First-principles data

Crystal	Symmetry	Case	Theory	Remark	Result	observed
PbCdTe2	P-4m2	-	DFT (PBE)	-	softest optical mode frequency at q = 0 (negative if unstable) 23.32 cm-1	-
beta-Si3N4	P63/m	-	r2SCAN meta-GGA	-	calculated band-gap energy 4.99 eV	Si3N4 (amorphous): band gap = 5.0 eV (stoichiometric)
CrFeO3	R32	+1.5% biaxial strain in the (11-20) plane	DFT (PBE)	-	lattice parameter along the a axis 5.060 Å; unit cell dimension c 13.88 Å; crystal density 5.120 g/cm^3; ⟨d_NN⟩ 1.957 Å; smallest first-neighbour distance of chromium 1.948 Å; longest Cr–neighbour distance in the first coordination sphere 2.051 Å	unstrained CrFeO3 (R-3c): density = 5 g/cm³
In2GaAlO6	R3	-	SevenNet-l3i5 (machine-learned potential)	-	C44 70.33 GPa; Poisson's ratio (Hill) 0.315; v_L (polycrystal) 6.756 km/s; transverse wave speed c_T in a polycrystalline solid 3.514 km/s; Debye temperature derived from elastic moduli 522.5 K	-
W2CoSi	F-43m	-	WC	-	calculated band-gap energy 0.00 eV	-
SiSn	R-3m	-	GFN1-xTB (tight binding)	-	atomic volume 26.5 Å³ per atom	-
tetragonal strontium hafnium oxide	I4/mcm	-	HSE06 hybrid DFT	-	calculated E_g^dir 5.769 eV	SrHfO3 (Pnma): band gap = 6.1 eV (film, spectroscopic ellipsometry)
ordered MgSn0.5Si0.5N2	I-4	+2% biaxial strain in the (001) plane	DFT (PBEsol)	-	hole effective mass m_h* harmonically averaged over directions 0.992 mₑ; strain energy 3.932 meV/atom; avg. in-plane stress (+ = tension) 2.608 GPa	-
SnO2	P42/nmc	-	GW (G₀W₀@PBE)	-	calculated E_g^dir 1.910 eV	SnO2 (rutile, P42/mnm): band gap = 3.8 eV (powder, UV-vis-NIR diffuse reflectance)
Ca2MoFeSi2	P-4m2	-	SevenNet-0 (machine-learned potential)	-	softest optical mode frequency at q = 0 (negative if unstable) 117.4 cm-1	-
Mn2Fe3Co3	Pmm2	+2.4% uniaxial strain along [100]	MACE-MPA-0 (machine-learned potential)	-	strain energy -1.671 meV/atom; σ_uniaxial (tensile > 0) -3.023 GPa	-
beta-brass (ZnCu)	Pm-3m	-	r2SCAN meta-GGA	-	atomic volume 12.5 Å³ per atom	volume = 12.77 Å³/atom (diffraction)
CaAgAs	P-62m	+1.6% biaxial strain in the (0001) plane, other dimensions held	PET-MAD-S 1.6 (machine-learned potential)	-	softest optical mode frequency at q = 0 (negative if unstable) 66.02 cm-1	-
BiTeCl	-	sheet	DFT (PBEsol)	-	ΔH_f -0.40 eV atom⁻¹	-
GaScAl2O6	R3	-2.25% biaxial strain in the (0001) plane	AM05	doubtful	hole effective mass m_h* harmonically averaged over directions 1.624 mₑ	-
plumbous oxide	-	isolated sheet, -1% biaxial strain in its plane	DFT (PBE)	-	ionization potential (IP) 4.57 eV	-
BiIr2NbS8	Pmn21	-	PBE+D3(BJ)	-	bulk modulus B_0 47 GPa	-
ZrVS4	P-6m2	on the lattice of ZrMoS4	r2SCAN meta-GGA	doubtful	net magnetization 0.17 μ_B/atom	-
silver subfluoride (Ag2F)	-	-	revPBE+D3(BJ)	-	C33 226.1 GPa; C44 19.72 GPa; Poisson's ratio (Hill) 0.380; v_L (polycrystal) 3.822 km/s; transverse wave speed c_T in a polycrystalline solid 1.679 km/s; Debye temperature derived from elastic moduli 231.1 K	-
Cu3Ga	Pmmm	-	DFT (PBEsol)	-	crystal density 8.811 g/cm^3; ⟨d_NN⟩ 2.549 Å; lattice parameter along the a axis 2.638 Å; lattice parameter b 3.589 Å; unit cell dimension c 5.182 Å; mean distance d_avg of the 12 nearest atoms from the Ga site 2.601 Å	-
NaPdPSe4	I4/mcm	-	DFT (PBEsol)	-	hole effective mass m_h* harmonically averaged over directions 1.036 mₑ	-
ordered Ga0.75Al0.25N	Amm2	+1% uniaxial strain along [010]	GFN1-xTB (tight binding)	-	atomic volume 12.8 Å³ per atom	-
MgMnSe2	Cm	-	DFT (PBE)	-	net magnetization 1.25 μ_B/atom	-
AlPN2	-	isolated sheet, -0.8% biaxial strain in its plane	HSE06 hybrid DFT	-	calculated E_g^dir 3.469 eV	-
ordered Na0.25Li0.75H	Pmmm	+1.5% biaxial strain in the (100) plane	DFT-LDA	-	hole effective mass m_h* harmonically averaged over directions 0.612 mₑ	-
Ga2AlP3	P3m1	-	DFT (PBEsol)	-	calculated band-gap energy 1.45 eV	-
Cu2Se	R-3m	on the lattice of Cu2S	PBEsol+D3(BJ)	-	calculated E_g^dir 0.363 eV	unstrained Cu2Se (fluorite, Fm-3m): band gap = 1.2 eV (300 K, direct, uncertain)
gamma-Ge3N4	Fd-3m	+3% uniaxial strain along [001]	HSE06@PBE	-	calculated E_g^dir 3.071 eV	-
scandium orthoaluminate	R32	+1.5% uniaxial strain along [0001]	DFT (PBEsol)	-	⟨ε_⊥⟩ -0.350 %	-
Pb2HfSnO6	P4/m	-	SevenNet-0 (machine-learned potential)	-	softest optical mode frequency at q = 0 (negative if unstable) -73.43 cm-1	-
Bi2ScAlO6	P-6m2	-	AM05	-	hole effective mass m_h* harmonically averaged over directions 1.408 mₑ	-
MoSSe	-	isolated sheet	r2SCAN meta-GGA	-	ionization potential (IP) 5.75 eV	-